Computed values

Calculations on the (010) face of orthorhombic ZnInNS (space group Pca21, orthorhombic) with r2SCAN yield an ionization potential of 6.26 eV.
Calculations on the SnO2(110)/AuBr(001) heterojunction with r2SCAN+rVV10 with HSE06 band edges yield a valence band offset of SnO2 with respect to AuBr of -2.65 eV and a conduction band offset of SnO2 with respect to AuBr of -2.31 eV.
With r2SCAN+rVV10 with HSE06 band edges, we obtain for P4/mmm FePd(100) on P42/nmc ZrO2(100) (remark: this method failed a lab check: a barrier's change between two metals on one substrate) an n-type Schottky barrier height of 1.17 eV and a p-type Schottky barrier height of 4.53 eV.
Calculations on cubic YGa3 (space group Pm-3m, cubic) with r2SCAN yield a net magnetic moment μ of 0.00 μB/atom.
Calculations on a Pt(100)/SrBi2Ta2O9(100) junction with r2SCAN+rVV10 yield a shortest interfacial contact distance of 2.01 Å and an interface dipole potential step ΔV of -0.578 eV.
With r2SCAN+rVV10, we obtain for a Sr2Ta2O7(010)/hexagonal CuAlO2(10-10) junction a work per unit area to separate the interface into two free surfaces of 0.838 J/m², a shortest interfacial contact distance of 2.16 Å and an interface dipole potential step ΔV of -2.31 eV.
Calculations on an Al(111)/cubic CuI(111)B junction, lattice match 4 with r2SCAN+rVV10 yield a shortest interfacial contact distance of 2.46 Å and an interface dipole potential step ΔV of -0.520 eV.
Calculations on trigonal Sc2Ti5B8C3 (space group P3m1, trigonal) with r2SCAN yield a cell volume per atom of 9.6 A^3/atom.
Calculations on P63mc AlN(10-10) on Cmc21 Si2N2O(010), fit 4 with r2SCAN+rVV10 yield a work per unit area to separate the interface into two free surfaces of 4.55 J/m², a shortest interfacial contact distance of 1.75 Å and an interface dipole potential step ΔV of -0.983 eV.
Calculations on the Ge(111)/cubic ZrO2(111) heterojunction with r2SCAN+rVV10 with HSE06 band edges yield a valence band offset of Ge with respect to ZrO2 of 4.23 eV and a conduction band offset of Ge with respect to ZrO2 of -0.0897 eV. Experiment gives the interface of Ge with ZrO2 a valence band offset of 3.36 eV (Ge's edge is the higher, film, X-ray photoemission spectroscopy) and a conduction band offset of 1.79 eV (ZrO2's edge is the higher, film, oxide grown by PLD, XPS).
Calculations on L12 zirconium trialuminide with r2SCAN yield a modulus of elasticity in shear of 73 GPa and an E of 180 GPa. In experiments on ZrAl3 (I4/mmm), the Young's modulus is 200 GPa (295 K, Berkovich nanoindentation).
With r2SCAN+rVV10, we obtain for a BaWO4(101)/SnO2(101) junction a work per unit area to separate the interface into two free surfaces of 1.02 J/m², a shortest interfacial contact distance of 2.08 Å and an interface dipole potential step ΔV of -2.17 eV.
With r2SCAN+rVV10, we obtain for a CuS2(100)/LaOCl(001) junction (remark: this method failed a lab check: work of separation) a work per unit area to separate the interface into two free surfaces of 0.530 J/m².
With r2SCAN+rVV10 with HSE06 band edges, we obtain for the HfO2(001) (Pbca)/rhombohedral Al2O3(01-12) heterojunction a valence band offset of HfO2 with respect to Al2O3 of 0.210 eV and a conduction band offset of HfO2 with respect to Al2O3 of -1.98 eV.
With r2SCAN+rVV10 with HSE06 band edges, we obtain for the BaF2(110)/CuInS2(110) heterojunction a valence band offset of BaF2 with respect to CuInS2 of -4.44 eV and a conduction band offset of BaF2 with respect to CuInS2 of 3.21 eV.
With r2SCAN+rVV10, we obtain for a NaCl(100)/AlInP2(112) [zincblende (110)] junction, lattice match 3 a work per unit area to separate the interface into two free surfaces of 0.370 J/m², a shortest interfacial contact distance of 2.36 Å and an interface dipole potential step ΔV of -1.85 eV.
With r2SCAN+rVV10 with HSE06 band edges, we obtain for the SrSe(100)/BaS(100) heterojunction, lattice match 2 a valence band offset of SrSe with respect to BaS of 0.255 eV and a conduction band offset of SrSe with respect to BaS of 0.130 eV.
With r2SCAN+rVV10 with HSE06 band edges, we obtain for Ag(111) on 4H SiC(11-20), lattice match 2 (remark: this method failed a lab check: a barrier's change between two metals on one substrate) an n-type Schottky barrier height of 1.68 eV and a p-type Schottky barrier height of 1.46 eV.
Calculations on Sr2Nb5O9(001) on KNbO3(100) with r2SCAN+rVV10 with HSE06 band edges (remark: this method failed a lab check: a barrier's change between two metals on one substrate) yield an n-type Schottky barrier height of -0.00825 eV and a p-type Schottky barrier height of 3.30 eV.
Calculations on Pt(001) on a Pb-terminated PbTiO3(100) substrate with r2SCAN+rVV10 yield an equilibrium interface separation deq of 2.21 Å.
Calculations on HgCdS2 (space group I-42d) with HSE06 yield a calculated minimum direct band gap of 1.25 eV and a calculated band gap with SOC of 1.24 eV.
Calculations on CrB-type yttrium monosilicide (space group Cmcm, orthorhombic) with r2SCAN yield a bulk elastic modulus of 93 GPa.
With r2SCAN, we obtain for cubic HfRuRhIn (space group F-43m, cubic) a cell volume per atom of 16.5 A^3/atom.
With HSE06+SOC, we obtain for InAs/In0.5Al0.5As0.5Sb0.5 on InAs(001) a conduction band offset of In0.5Al0.5As0.5Sb0.5 with respect to InAs of 0.887 eV, a valence band offset of InAs with respect to In0.5Al0.5As0.5Sb0.5 of -0.144 eV, a calculated Eg(InAs) of 0.300 eV and a calculated Eg(In0.5Al0.5As0.5Sb0.5) of 1.04 eV.
With r2SCAN+rVV10, we obtain for an Au(110)/tetragonal BaTiO3(100) junction, lattice match 4 (remark: this method failed a lab check: work of separation) a work per unit area to separate the interface into two free surfaces of 1.04 J/m².
With r2SCAN+rVV10 with HSE06 band edges, we obtain for CrB(010) on MgO(100), lattice match 2 (remark: this method failed a lab check: a barrier's change between two metals on one substrate) an n-type Schottky barrier height of 2.88 eV and a p-type Schottky barrier height of 3.81 eV.
With r2SCAN+rVV10 with HSE06 band edges, we obtain for the LiF(100)/AlP(110) heterojunction, lattice match 2 a valence band offset of LiF with respect to AlP of -5.66 eV and a conduction band offset of LiF with respect to AlP of 3.93 eV.
Calculations on a hexagonal MoS2(0001)/RbI(100) junction with r2SCAN+rVV10 yield a work per unit area to separate the interface into two free surfaces of 0.228 J/m², a shortest interfacial contact distance of 3.58 Å and an interface dipole potential step ΔV of 0.168 eV.
Calculations on MgTa4N3 (space group P-3) with r2SCAN yield a net magnetic moment μ of 0.00 μB/atom.
With r2SCAN+rVV10 with HSE06 band edges, we obtain for P3121 AlPO4(0001) on Pnma LaBO3(100) a valence band offset of AlPO4 with respect to LaBO3 of -0.458 eV and a conduction band offset of AlPO4 with respect to LaBO3 of 0.649 eV.
Calculations on the Ba2PCl(10-14)/InP(110) heterojunction with r2SCAN+rVV10 with HSE06 band edges yield a valence band offset of Ba2PCl with respect to InP of 0.356 eV and a conduction band offset of Ba2PCl with respect to InP of 0.789 eV.
Calculations on hexagonal TiV8Zn3Ga2C4 (space group P-6m2, hexagonal) (partner: Cu(111)) with r2SCAN+rVV10 yield an adhesion energy per unit area on Cu(111) calculated with r2SCAN+rVV10 of 4.18 J/m² and a wetting ratio Wad/2γ with Cu(111) (r²SCAN+rVV10) of 1.12.